| Formula | Space group | System | Method | Remark | Result | experiment |
|---|---|---|---|---|---|---|
| CdMn2Br6 | - | sheet | DFT-HSE06 | - | theoretical largest spacing between adjacent energy levels near the Fermi level 4.204 eV; theoretical E_LUMO − E_HOMO 4.204 eV; highest spin magnetic moment among all atomic sites 4.572 μB | - |
| IrAl3 | Pnma, orthorhombic | Ge substituting for Al (site 1 of 2), substitution level 1/24 | DFT-HSE06 | doubtful: it includes the strain energy of another functional's geometry | energy of substitution 0.90 eV | - |
| Pt3Sn4 | C2/m | (001) surface, 10.8 Å film | HISS | - | electron work function 4.69 eV | - |
| Ti5In2 | C2/m, monoclinic | Cd substituting for In, substitution level 1/8 | r2SCAN+D3(BJ)+SOC | doubtful: it includes the strain energy of another functional's geometry | energy of substitution 0.77 eV | - |
| Nb3Mo3PbSi | R3, rhombohedral | - | DFT-r2SCAN | - | volume per atom 16.8 Å³/atom | - |
| LaZr2NiN4 | Cmcm, orthorhombic | Zn substituting for Ni, substitution level 1/4 | PBEsol+DMFT | - | largest long-lived d-shell local moment in the paramagnetic state 0.678 μB; max. d-shell μ_inst 1.138 μB | - |
| Ge2Si5 | I-4m2, tetragonal | neutral vacant Ge site (site 1 of 2), 70-atom host supercell | DD-RSH-CAM | - | net spin magnetisation per cell 0.000 μB; highest spin magnetic moment among all atomic sites 0.000 μB | - |
| RhIn4 | P4/mmm, tetragonal | - | DFT-r2SCAN | - | a-axis length 4.518 Å; unit-cell edge length c 5.945 Å; volumetric mass density 7.693 g cm⁻³; average distance from each atom to its closest neighbor 2.730 Å; minimum distance between any two atoms 2.730 Å | - |
| ZrTiSe4 | P2/m, monoclinic | - | PET-MAD-S 1.6 (machine-learned potential) | doubtful: it includes the strain energy of another functional's geometry | alloy formation enthalpy from the P-3m1 parent compounds TiSe2 and ZrSe2 24.09 meV/atom | - |
| Ti3IrCo2(110) | P4/mmm, tetragonal | 8.3-Å-thick slab | DFT-r2SCAN | doubtful | electron work function 4.25 eV | - |
| Ti3Ir2Ge3 | P-62m, hexagonal | neutral Ti antisite on the Ir site, 24-atom supercell, referenced to the pure elements | DFT (LDA) | doubtful: it includes the strain energy of another functional's geometry | E_f 1.58 eV | - |
| V5Ru6Si(010) | Cmmm, orthorhombic | 6.3-Å-thick slab | DFT-HSE06 | doubtful: it includes the strain energy of another functional's geometry | surface energy 2.72 J/m² | - |
| InAl3P2Sb2 | P3m1, trigonal | - | DFT-r2SCAN | - | effective mass of electrons 0.23 mₑ | - |
| Nb2Te3 | P21/m | (010) surface, 8.9 Å film | DFT-r2SCAN | - | density of electronic states g(E) within roughly 0.2 eV on either side of the Fermi level 0.498 states/eV per atom | - |
| La2CuIn7 | P4mm, tetragonal | neutral vacant In site (site 2 of 5), 30-atom supercell, referenced to the pure elements | DFT-r2SCAN | - | E_f -0.22 eV | - |
| SrZnBiH(11-20) | P3m1, trigonal | 6.7-Å-thick slab | DFT-PBEsol | - | theoretical band gap E_g 1.18 eV | - |
| TiPtS4 | P-3m1, trigonal | neutral S antisite on the Pt site, 36-atom supercell, referenced to the pure elements | PET-MAD-S 1.6+D3(BJ) (machine-learned potential) | - | E_f 2.61 eV | - |
| Sc4SbBi3(110) | P2/c, monoclinic | 10.6-Å-thick slab | DFT-PBEsol | - | electron work function 4.28 eV | - |
| IrSbS(010) | Pca2_1, orthorhombic | 18.1-Å-thick slab | SCAN+rVV10 | - | VBM depth below vacuum 5.03 eV | - |
| TaPO5 | P4/nmm, tetragonal | - | MACE-MPA-0 (machine-learned potential) | - | volume per atom 12.2 Å³/atom | TaPO5 (P21/c): volume = 14.08 Å³/atom (diffraction) |
| Cr3Ir | Pm-3n, cubic | Bi substituting for Ir, substitution level 1/8 | DFT-r2SCAN | - | density of electronic states g(E) within roughly 0.4 eV on either side of the Fermi level 1.208 states/eV per atom | - |
| Ba2HgSb2 | Cmc21 | (100) surface, 9.7 Å film | DFT-HSE06 | - | average distance from each atom to its closest neighbor 3.035 Å; slab thickness between the outermost nuclei 8.254 Å; minimum distance between any two atoms 2.718 Å | - |
| Eu2Cu3AuGe4 | C222, orthorhombic | - | DFT-PBEsol | - | volumetric mass density 9.156 g cm⁻³; average distance from each atom to its closest neighbor 2.577 Å; a-axis length 5.899 Å; b 10.24 Å; unit-cell edge length c 5.894 Å; mean interatomic distance between copper and its 4 nearest neighbouring atoms 2.448 Å | - |
| Hf2TiPd4As4 | P1, triclinic | neutral Hf antisite on the As site (next to 2 Hf, 4 Pd and 2 Ti), 33-atom host supercell | DFT-HSE06 | - | theoretical E_LUMO − E_HOMO 0.000 eV | - |
| Rh3AuZn4 | Pmmm | Li substituting for Zn (next to 4 Au and 4 Rh), 1 in 16 | r2SCAN+rVV10 | - | density of electronic states g(E) within roughly 0.4 eV on either side of the Fermi level 0.356 states/eV per atom | - |
| Rb2Se5(010) | C2/m, monoclinic | 12.7-Å-thick slab | WC | - | surface energy 0.30 J/m² | - |
| SrAgIn2 | R-3m, rhombohedral | - | optPBE-vdW | - | Debye temperature from elastic constants 177.8 K | - |
| Cs2TlRuF6 | Fm-3m | (110) surface, 6.5 Å film | DFT-PBEsol | - | surface energy 0.19 J/m² | - |
| ScZnGa5 | P4/mmm | neutral Ga vacancy (12-fold site), 28-atom cell | DFT-PBEsol | - | density of electronic states g(E) within roughly 0.4 eV on either side of the Fermi level 0.363 states/eV per atom | - |
| AgBi3O4Br2 | Amm2, orthorhombic | Sn substituting for Bi (site 2 of 3), substitution level 1/9 | DFT-HSE06 | - | a-axis length 5.537 Å; b 5.549 Å; unit-cell edge length c 12.70 Å; average bond length at the dopant site (4 nearest neighbors) 2.099 Å; change in average atomic volume -0.764 % | - |
| YNbIr2Sb2(110) | Pmn2_1, orthorhombic | 8.0-Å-thick slab | DFT-PBEsol | - | surface energy 1.92 J/m² | - |
| TaNb7N5 | Amm2 | neutral H interstitial, 26-atom cell | DFT-HSE06 | - | density of electronic states g(E) within roughly 0.4 eV on either side of the Fermi level 0.435 states/eV per atom | - |